Ce2Ni5Zn2 (R-3m): theory against experiment

Volume
- calculated, PBE: 15.26 Å³/atom
- calculated, r2SCAN: 14.86 Å³/atom
- expt.: 14.42 Å³/atom (293 K, diffraction)